With GGA-PBEsol, we obtain for KLaSn2O6 (P4/mmm, No. 123) (remark: doubtful) a hole effective mass (harmonic mean over directions) of 1.868 m₀.
With HSE, we obtain for Sr2BiTaO6 (R-3, No. 148) (+3% equibiaxial strain in (0001), other strain components zero) a theoretical E_g^dir of 3.360 eV.
Calculations on orthorhombic V2O5 (Pmmn, No. 59) with GGA-PBEsol yield an electron band mass of 2.68 m₀.
Calculations on SrNi2Ge2O7 (Cmcm) with PBE+U yield a heat of formation of -2.04 eV atom⁻¹.
Calculations on Na4AgInH8 (Cmmm, No. 65) with PET-OMAD-S (machine-learned potential) yield an average volume per atom of 14.3 Å^3/atom.
Calculations on K3GaP2 (C2/c) with PBE0@PBE yield a theoretical band gap E_g of 2.58 eV.
With LDA, we obtain for TaNiAl2 (I4/mmm) (at 3 GPa) an electronic DOS in a window of about ±0.2 eV centered on the Fermi energy of 0.797 states/eV per atom and an average Fermi velocity of 2.729 10⁵ m/s.
Calculations on Ru3Co2Ga5 (R-3m, No. 166) (-1.5% (0001) biaxial strain) with GGA-PBE (remark: doubtful) yield an electronic DOS in a window of about ±0.2 eV centered on the Fermi energy of 0.533 states/eV per atom.
With LDA, we obtain for Au2HgSn (P-6m2) (at 1 GPa) an electronic DOS in a window of about ±0.4 eV centered on the Fermi energy of 0.352 states/eV per atom.
With GGA-PBEsol, we obtain for YGaN2 (P3m1, No. 156) (in the ScGaN2 lattice) a mean nearest-neighbour distance of 1.943 Å and an average nearest-neighbor distance at the 4-coordinate Y site of 2.110 Å.
Calculations on TiSnSe4 (P2/m) (at 4 GPa) with PBE+D3(BJ) yield an a-axis lattice constant of 5.548 Å, a lattice parameter b of 3.586 Å, a unit-cell parameter c of 6.500 Å, a crystal density of 6.195 g/cm3 and a mean nearest-neighbour distance of 2.569 Å.
With HSE06@PBE, we obtain for a 2D sheet of ordered Sb2Se1.5S1.5 a theoretical band gap E_g of 1.86 eV.
With PET-OMAD-S (machine-learned potential), we obtain for ordered In0.5Ga0.5N (P-4m2, No. 115) (+1% equibiaxial strain in (001), other strain components zero) a strain-induced change in total energy of 2.676 meV/atom and a half-trace of the in-plane stress tensor (compression negative) of 3.141 GPa.
With PBE+D3, we obtain for AlB5N6 (P-62m, No. 189) (uniaxial [1-100] strain of -4.5%, laterally clamped) an electron band mass of 0.69 m₀.
With GGA-PBEsol, we obtain for orthorhombic PtSi (+1% axial strain in the [100] direction) an average volume per atom of 14.9 Å^3/atom. As measured, unstrained PtSi (Pnma) has a volume of 14.79 Å³/atom (diffraction).
Calculations on cubic PdSe2 (-0.5% (111) biaxial strain) with GGA-PBE yield an electronic DOS in a window of about ±0.4 eV centered on the Fermi energy of 0.561 states/eV per atom, a strain-induced change in total energy of 0.341 meV/atom and a half-trace of the in-plane stress tensor (compression negative) of -0.522 GPa.